formula	symmetry	functional	heat of formation [eV atom⁻¹]	observed
TiNb2C2	R-3m	GGA-PBEsol	-0.72	-
ilmenite-type MgGeO3	R-3	optB86b-vdW	-2.31	MgGeO3 (phase not stated): formation enthalpy = -1208.3 kJ/mol (298 K)
S<sub>5</sub>Sc<sub>5</sub>Te	C2/m	r2SCAN meta-GGA	-1.95	-
Se<sub>2</sub>Ta<sub>3</sub>	I4/mmm	vdW-DF3-opt2	-0.51	-
TaSe	R-3m	r²SCAN+D4	-0.69	-
V5Ru2Os	I4/mmm	r²SCAN+rVV10	-0.39	-
P<sub>8</sub>Sr<sub>5</sub>	C2/m	r2SCAN meta-GGA	-1.06	-
Hf<sub>5</sub>N<sub>5</sub>O<sub>2</sub>	C2/m	r2SCAN meta-GGA	-2.35	-
S<sub>2</sub>Sc<sub>2</sub>Se	Immm	r2SCAN meta-GGA	-2.11	-
orthorhombic Ca2Si	Pnma	vdW-DF-cx	-0.52	formation enthalpy = -168 kJ/mol (powder, 298 K, Knudsen effusion mass spectrometry and microbalance)
Rb3RhF6	Fm-3m	r²SCAN+rVV10	-2.62	-
SrBi2Te4	R-3m	GGA-PBEsol	-0.62	-
Cu<sub>3</sub>O<sub>6</sub>Ru	R-3	r2SCAN meta-GGA	-0.76	-
LaSc<sub>3</sub>Te<sub>6</sub>	P2<sub>1</sub>/m	HSE06 hybrid DFT	-1.52	-
MgS<sub>3</sub>Zn<sub>2</sub>	Cmc2<sub>1</sub>	r2SCAN meta-GGA	-1.20	-
Te<sub>4</sub>Zr	P2<sub>1</sub>/m	r²SCAN+rVV10	-0.66	-
Na<sub>2</sub>O<sub>4</sub>RhZn	P2/m	r2SCAN meta-GGA	-1.45	-
Tm4RhAg	F-43m	r2SCAN meta-GGA	-0.53	-
Ba2GeO4	Pnma	r²SCAN0	-2.74	-
La2BeO4	Pnma	r2SCAN meta-GGA	-3.47	-
Al<sub>4</sub>Co<sub>5</sub>Mn	P4/mmm	r2SCAN meta-GGA	-0.45	-
N<sub>4</sub>TiZr<sub>3</sub>	R-3m	GGA-PBEsol	-1.90	-
wurtzite BeTe	P63mc	HSE06+D3	-0.44	-
Ca2TbRuO6	P2_1/c, monoclinic	r2SCAN meta-GGA	-2.72	-